First-principles data

NiAg$_8$ (space group I4/mmm, #139) was studied in PET-OMat-S (machine-learned potential), where its V/N equals 17 A^3/atom.
Within DFT (LDA), NiGa$_2$Se$_4$ (space group I-4, #82) is found to have an E$_f$ of -0.4 eV/atom.
Au2ZnGeTe2Se2 (space group P1) was studied in rMGGAC, where its theoretical E$_g$ (direct) equals 1.623 eV.
ordered Cd$_{0.2}$Zn$_{0.8}$Se$_{0.4}$Te$_{0.6}$ (space group R3m, #160) was studied in DFT-HSE06, where its V/N equals 28 A^3/atom.
LaPd$_2$Au (space group P4/mmm, #123) was studied in PET-OMAD-S (machine-learned potential), where its lowest ω$_{opt}$(Γ) (< 0 if imaginary) equals 77.86 1/cm.
Within DFT-r2SCAN, 8H-silicon carbide (under an applied pressure of 6 GPa) is found to have a lowest ω$_{opt}$(Γ) (< 0 if imaginary) of 115.3 1/cm, a mean electronic dielectric constant ε$_∞$ of 6.532, a n$_{avg}$ (long-wavelength limit, mean over directions) of 2.556 and a birefringence n$_∥$ − n$_⊥$ relative to the optic axis of 0.031. Measurements on SiC (4H, P63mc) at ambient pressure find a refractive index of 2.698 (at 498 nm). Measurements on SiC (8-layer polytype, P63mc) find a size of the birefringence of 0.0377 (doped, at 584 nm, interference fringes in a prism). Measurements on SiC (phase not stated) at ambient pressure find an electronic permittivity of 6.7 (table mostly at 300 K).
Within DFT-HSE06, B$_7$NP$_6$ (space group I-4m2, #119) (uniaxial [001] strain of -2.4%) is found to have a theoretical band gap of 1.2 eV.
Within AM05, TaRuNiCu (space group Pmmm, #47) (remark: doubtful) is found to have a Fermi velocity averaged over the Fermi surface of 3.550 10⁵ m/s.
CaMgS$_2$ (space group P4/mmm, #123) was studied in DFT-PBEsol (remark: without LO-TO splitting), where its highest-frequency Γ mode without LO–TO splitting equals 320 1/cm.
Within r2SCAN+D3(BJ)-ATM, BaPdGe$_3$ (space group I4mm, #107) (uniaxial [110] strain of -2%) is found to have a D(E) averaged from about 0.2 eV below to about 0.2 eV above E$_F$ of 0.370 states/eV per atom, a ΔE vs. the undeformed cell of 2.723 meV atom⁻¹ and a longitudinal stress in uniaxial tension (+) or compression (−) of -1.980 GPa.
LiKSSe4 (space group I-4) was studied in HISS, where its theoretical band gap equals 2.2 eV.
alpha-beryllia (under an applied pressure of 4 GPa) was studied in DFT (LDA), where its theoretical E$_g$ (direct) equals 7.763 eV. As measured, BeO (P63mc) at ambient pressure has a band gap of 10.5 eV.
2H-tungsten disulphide ([11-20] axis strained by +2.25%, remaining dimensions unchanged) was studied in rev-vdW-DF2, where its theoretical band gap equals 1.0 eV. Experimentally, unstrained WS2 (layer-type, P63/mmc) has a band gap of 1.35 eV.
Ba$_2$IrNi (space group R3m, #160) was studied in rVV10, where its D(E) averaged from about 0.2 eV below to about 0.2 eV above E$_F$ equals 0.951 states/eV per atom, its Fermi velocity averaged over the Fermi surface equals 2.098 10⁵ m/s, its spin polarization P close to the Fermi level equals -7.75 % and its max. atomic spin moment m$_s$ equals 0.051 μB.
Within DFT-HSE06, ScSbF6 (space group C2/m) is found to have a theoretical E$_g$ (direct) of 5.755 eV.
Within PBEsol+DMFT, Mo$_2$IrSi$_3$ (space group P4/mmm, #123) is found to have a maximum long-time d-shell magnetic moment in the paramagnetic phase of 0.135 μB, a highest instantaneous on-site magnetic moment of the d electrons of 1.726 μB and a mass enhancement m*/m of 1.101.
Within HISS, ordered Mg$_{0.2}$Hg$_{0.8}$S$_{0.8}$Se$_{0.2}$ (space group R3m, #160) (-0.8% biaxial strain parallel to (0001)) is found to have a V/N of 25 A^3/atom.
Within DFT-PBEsol, MoRuNi$_2$ (space group Pmm2, #25) is found to have a V/N of 12 A^3/atom.
Within rigid-ion Morse (force field), high-pressure clinoenstatite (magnesium metasilicate) (space group C2/c, #15) (-0.75% biaxial strain parallel to (001)) is found to have a V/N of 11 A^3/atom. As measured, unstrained MgSiO3 (Pbca) has a volume of 10.39 Å³/atom (diffraction).
Within DFT (LDA), TiRuNiZn (space group Pmmm) (on the lattice of ScRuNiZn) is found to have a total magnetic moment per atom of 0.0 μB/atom.
Within DFT-HSE06, Ti$_3$PbB (space group Pm-3m, #221) is found to have a lowest ω$_{opt}$(Γ) (< 0 if imaginary) of 138.8 1/cm.
Cs$_2$BaCaZnSe$_4$ (space group Cm, #8) (+3% biaxial strain parallel to (010)) was studied in DD-r2SCANH, where its theoretical band gap equals 3.4 eV.
Within vdW-DF3-opt1, B19 MoRh (space group Pmma, #51) is found to have a V/N of 14 A^3/atom.
VRu$_2$ (space group Immm, #71) was studied in MACE-MPA-0 (machine-learned potential), where its E$_f$ equals 0.0 eV/atom.